Crystal & Space group & System & Method & Remark & Result & expt. \\
\hline
sodium molybdenum oxide Na₂MoO₄ & I4₁/amd & N atom occupying an O lattice site (N_O), 1 of 16 replaced & DFT (PBE) & doubtful: it includes the strain energy of another functional's geometry & substitution energy E_sub 4.95 eV & - \\
Se & C2 & - & PBE+D3(BJ) & - & incompressibility 28 GPa & Se (hexagonal, P3121): bulk modulus = 9.27 GPa (piston displacement) \\
K₂ReI₄Cl₂ & I4/mmm & - & AM05 & - & maximum spin magnetic moment on a single atom 2.315 μ_B & - \\
zinc-blende AlP & F-43m & (110) surface, 5.8 Å film & r2SCAN meta-GGA & doubtful: it includes the strain energy of another functional's geometry & γ_surf 1.11 J/m2 & - \\
lanthanum chromium germanide LaCrGe₃ & P6₃/mmc & - & DFT-LDA & - & N(E) within ~0.4 eV of EF 0.473 states/eV per atom; spin polarisation in the vicinity of the Fermi level -3.45 %; maximum spin magnetic moment on a single atom 1.202 μ_B & ordered moment = 1.25 μB (hexagonal BaNiO3-type, for Cr) \\
In₄NPAs₂ & Cm & - & DFT (PBE) & - & incompressibility 61 GPa & - \\
HfSiC₂(112̄0) slab & P3m1 & 5.0 Å thick layer & PW91 & - & ionization potential (IP) 3.67 eV & - \\
HfZrV₂S₃Se₅ & - & free-standing 2D crystal & DFT (PBEsol) & - & net magnetic moment μ 0.16 μB per atom & - \\
rutile HfO₂(100) slab & - & 4.8 Å thick layer & DFT-LDA & doubtful: it includes the strain energy of another functional's geometry & γ_surf 1.56 J/m2 & - \\
SnGeSi & P3̄m1 & - & DFT-LDA & doubtful & N(E) within ~0.4 eV of EF 0.069 states/eV per atom & - \\
TaSnS2Se2 & P3m1 & - & PBE+D3(BJ) & - & elastic modulus C33 45.02 GPa; elastic modulus C44 14.12 GPa & - \\
LaSbO₄ & Pbcn & - & DFT (PBE) & - & electron effective mass m* 0.55 m₀ & - \\
Ga4AlPAs4 & I-4m2 & - & PBE+D3 & - & hole eff. mass (directional harmonic avg.) 0.122 m₀ & - \\
molybdenum niobium telluride MoNbTe₄ & P6̄m2 & W atom occupying a Mo lattice site (W_Mo), 1 of 4 replaced & DFT-LDA & - & N(E) within ~0.4 eV of EF 0.450 states/eV per atom & - \\
ordered Al₀.₇₅In₀.₂₅N & Cmmm & - & optB88-vdW & - & V/N 9.8 Å3/atom & - \\
CdSnI3Br & Cm & - & rev-vdW-DF2 & - & calculated bandgap 1.61 eV & - \\